At the MACE-MPA-0+D3(BJ) (machine-learned potential) level, a neutral B vacancy defect (site 1 of 3) in monoclinic AlBN2 [Cm] (36-atom cell, μ_i = μ_i(pure element)) shows a defect formation enthalpy ΔH_f of 4.44 eV.
Experimentally, the (110) surface of ZnS (F-43m) has an electron affinity of 3.8 eV ((110) face, photoemission ionisation energy minus band gap). At the HSE06@PBE level, the (110) surface of zinc-blende ZnS (t_film = 5.7 Å) shows an electron affinity of 3.26 eV.
In the lab, bulk ZrO2 (monoclinic, P21/c) shows a smallest direct gap of 5.3 eV (electron energy loss spectroscopy). At the HSE06@PBE level, the (001) surface of rutile-type ZrO2 (t_film = 4.9 Å) shows a computed lowest direct band-gap energy E_dir of 4.367 eV.
At the GGA-PBEsol level, the (10-10) surface of trigonal AuCuSn2 [P-3m1] (t_film = 3.7 Å) shows a mean nearest-neighbour (NN) spacing of 2.611 Å, a distance between the top and bottom atomic planes of the slab of 1.885 Å and a minimum interatomic distance of 2.609 Å.
According to GGA-PBEsol, Mg5Al3 [Amm2] has a near-Fermi-level density of states (DOS, window half-width ≈ 0.4 eV) of 0.415 states/eV per atom.
At the r²SCAN level, orthorhombic TiCoSi4 [Amm2] shows an enthalpy of formation of -0.19 eV/atom.
At the GGA-PBEsol level, Co on the Pd site in Heusler LiPd2Ge [Fm-3m] (substituted fraction x = 1/16) shows a substitution energy of 1.00 eV.
According to r²SCAN, tetragonal PNbS4 [I-4] has a volume per atom of 25.8 Å³ per atom.
At the GGA-PBEsol level, orthorhombic Hf3ZrO8 [Amm2] shows a computed bandgap of 4.28 eV.
When Ni (Fm-3m) is measured, the saturation moment per atom is 0.606 μB (at absolute zero). According to GGA-PBEsol, Ni [Fm-3m] has a net spin moment of 0.66 Bohr magnetons per atom.
According to r²SCAN, the (110) surface of L10 NiFe [P4/mmm] (10.5 Å film) has a net spin moment of 1.76 Bohr magnetons per atom.
At the HSE03 level, Al on the Sn site (site 2 of 2) in trigonal PbSn2C3 [P3m1] (substituted fraction x = 1/8) shows a computed widest DOS gap near the Fermi level E_F of 0.778 eV and a computed occupied-unoccupied gap of 0.000 eV.